Computed values

r2SCAN gives O incorporated on the N sublattice (O_N) in HfZrCN (R3m) (25% O substitution) a density of states within about 0.4 eV of the Fermi level of 0.235 states/eV per atom.
PBEsol predicts that Ba incorporated on the Sr sublattice (Ba_Sr) in orthorhombic SrCuO2 (1-in-8 replacement) has a density of states within about 0.4 eV of the Fermi level of 0.172 states/eV per atom.
revPBE predicts that bcc elemental iron (Im-3m) has a density of states within about 0.4 eV of the Fermi level of 0.918 states/eV per atom, a spin polarisation near the Fermi level of 30.69 % and a largest spin moment on one atom of 2.124 μB. Experimentally, it has an ordered moment of 2.2 μB (for Fe, neutron scattering).
PBE predicts that TaMoGeSi3 (P4mm) has a density of states within about 0.4 eV of the Fermi level of 0.248 states/eV per atom.